Calculated properties

At the r2SCAN meta-GGA level, orthorhombic ordered WGe$_{0.5}$Si$_{1.5}$ (space group Cmmm) (P = 7.5 GPa) shows an atomic volume of 13.4 Å³/atom.

According to MACE-MPA-0 (machine-learned potential), HgBi2 (space group Fmmm) has an atomic volume of 31.7 Å³/atom.

According to rVV10, ScInP2 (space group P4/mmm) has an atomic volume of 20.7 Å³/atom.

At the DFT-LDA level, PtSn4 (space group Ccce) (-1.2% biaxial strain in the (001) plane) shows an atomic volume of 22.5 Å³/atom. Experimentally, unstrained PtSn4 (Ccce) has a volume of 23.39 Å³/atom (diffraction).

According to PET-MAD-S 1.6 (machine-learned potential), PbCaSn2O6 (space group P4/mmm) (at 12 GPa) has an atomic volume of 12.4 Å³/atom.

According to rev-vdW-DF2, orthorhombic MnS$_{2}$ (space group Pnnm) (remark: not the ground state) has an atomic volume of 13.9 Å³/atom. In the lab, MnS2 (Pa-3) shows a volume of 18.76 Å³/atom (diffraction).

At the MACE-MPA-0+D3(BJ) (machine-learned potential) level, Cu2WS2Se2 (space group Fmm2) (at 2 GPa) shows an atomic volume of 20.8 Å³/atom.

According to PET-OMAD-S (machine-learned potential), trigonal SnSi$_{2}$Ge$_{3}$ (space group P3m1) ((0001) biaxial strain, ε = +0.5%) has an atomic volume of 23.7 Å³/atom.

According to DFT (PBEsol), ZnCd3S4 (space group Pm) (P1 order with 42% unlike pairs) has an atomic volume of 23.3 Å³/atom.

According to DFT (PBE), trigonal ZnSiSb$_{2}$ (space group P3m1) has an atomic volume of 28.6 Å³/atom.

According to GFN1-xTB (tight binding), PtS2 (space group P-3m1) has an atomic volume of 16.2 Å³/atom. Experimentally, PtS2 (P-3m1) has a volume of 18.26 Å³/atom (diffraction).

At the PET-MAD-S 1.6 (machine-learned potential) level, tetragonal TaVS$_{5}$ (space group I4mm) shows an atomic volume of 31.6 Å³/atom.

At the DFT (PBEsol) level, tetragonal In$_{2}$Sc$_{5}$N$_{7}$ (space group I-4m2) shows an atomic volume of 14.6 Å³/atom.

At the r2SCAN meta-GGA level, Cd6Se5Te (space group P3m1) shows an atomic volume of 29.9 Å³/atom.

According to PET-OMat-S (machine-learned potential), Cd2SSe (space group I212121) (-2% biaxial strain in the (001) plane) has an atomic volume of 27.6 Å³/atom.

According to DFT (PBE), orthorhombic Li$_{2}$CdSiO$_{4}$ (space group C222$_{1}$) (+1.5% [001] uniaxial strain) has an atomic volume of 12.1 Å³/atom. When unstrained Li2CdSiO4 (Pnma) is measured, the volume is 11.11 Å³/atom (diffraction).